We ran LAK on O2PbZn in P4/nmm, No. 129 and found that its calculated minimum direct band gap is 2.207 eV.

We ran LDA on O4TiZr in R-3m, No. 166 and found that its calculated minimum direct band gap is 1.863 eV. In the lab, O4TiZr (alloy, Pbcn) shows a band gap of 3.65 eV (diffuse reflectance at room temperature).

We ran HSE06@PBE on RbCl in Fm-3m (on the lattice of RbBr) and found that its calculated minimum direct band gap is 5.921 eV. In experiments on unstrained RbCl (Fm-3m), the band gap is 8.3 eV.

When LaNaO6Zr2 in Fm-3m, No. 225 is calculated with HSE06, the calculated minimum direct band gap is 4.370 eV.

When O7Sr2Ta2 in Fd-3m, No. 227 (on the lattice of Ca2Ta2O7) is calculated with HSE06@PBE, the calculated minimum direct band gap is 3.550 eV. In experiments on unstrained O7Sr2Ta2 (Cmcm), the band gap is 4.6 eV (powder).

We ran HSE06@PBE on elpasolite Cs2F6NaY and found that its calculated minimum direct band gap is 9.036 eV.

When CuPt-ordered Ga2PAs in R3m (+1.5% biaxial strain in the (11-20) plane) is calculated with GW (G₀W₀@PBE), the calculated minimum direct band gap is 1.586 eV. Measurements on GaP0.5As0.5 (alloy, F-43m) find a smallest direct gap of 2.04 eV (polycrystal, 1e+17 carriers per cm³, 300 K, electroreflectance).

When alumotantite (AlO4Ta) (+0.5% biaxial strain in the (001) plane) is calculated with HSE06, the calculated minimum direct band gap is 4.952 eV.

We ran AM05 on HfGe2TiO8 in C2/m (+1% biaxial strain in the (010) plane) and found that its calculated minimum direct band gap is 1.432 eV.

We ran PBEsol on ScInGa2Al2N6 in Cm (+1% biaxial strain in the (100) plane) and found that its calculated minimum direct band gap is 2.024 eV.

When NbO4Y in Cmmm, No. 65 is calculated with HSE06@PBE, the calculated minimum direct band gap is 4.450 eV. In experiments on NbO4Y (C2/c), the optical gap is 4.4 eV (at an unstated temperature, from Tauc plots of transmittance, on a single crystal).

When AgBiSeTe in R3m, No. 160 (+2.4% biaxial strain in the (11-20) plane, other dimensions held) is calculated with HSE06@PBE, the calculated minimum direct band gap is 1.557 eV.

We ran HSE06@PBE on Bi3SeTe2 in P3m1, No. 156 (-2.4% biaxial strain in the (0001) plane) (remark: doubtful: the step to a band edge, which was taken from another method's bands, may not hold here) and found that its calculated minimum direct band gap is 0.512 eV.

We ran HSE06@PBE on chalcopyrite AgAlSe2 in I-42d (+1.5% biaxial strain in the (110) plane) and found that its calculated minimum direct band gap is 2.057 eV. Experimentally, unstrained AgAlSe2 (I-42d) has a band gap of 2.5 eV.

When F4K2Mg in I4/mmm, No. 139 is calculated with PBE+D3(BJ), the calculated minimum direct band gap is 6.779 eV.

We ran LAK on BiCuO2 in Immm, No. 71 (-2.25% biaxial strain in the (010) plane, other dimensions held) and found that its calculated minimum direct band gap is 1.016 eV.